Computed values

monoclinic Cu5AgNi2 (C2/m) / HISS / calculated Eg 0.00 eV
β-PbO (Pbcm) / HSE06 / calculated Eg 2.95 eV; vs experiment: band gap = 2.8 eV (massicot)
rhombohedral VBaF6 (R-3) / r2SCAN / calculated Eg 0.63 eV
chalcopyrite GaAgTe2, (001) biaxial strain, ε∥ = +1.5%, ε⊥ = 0 / HSE06 / calculated Eg 1.09 eV; vs experiment: unstrained GaAgTe2 (I-42d): band gap = 1.36 eV
tetragonal Ni2CdMn (I4/mmm) / r2SCAN / calculated Eg 0.00 eV
beta-HgS, +1.2% [110] uniaxial strain / HLE16 / calculated Eg 0.63 eV; vs experiment: HgS (F-43m): optical gap = 0.54 eV (film, absorption edge from transmission and reflection)
cubic GaAu2Mg (Fm-3m), (001) biaxial strain, ε∥ = +2.4%, ε⊥ = 0 / r2SCAN / calculated Eg 0.00 eV
tetragonal InPt3Mg4 (P4/mmm) / rSCAN / calculated Eg 0.00 eV
C6H10S2 (P21/c) / r2SCAN+D3(BJ) / calculated Eg 3.67 eV
orthorhombic ZnSrF4 (Cmcm) / HSE06 / calculated Eg 6.48 eV
InB3N2P2 (Pmm2), +1.5% biaxial strain in the (010) plane / rev-vdW-DF2 / calculated Eg 0.00 eV
InGaS3 (P61) / HSE12s / calculated Eg 3.30 eV; vs experiment: band gap = 2.73 eV (imaging spectroscopic ellipsometry)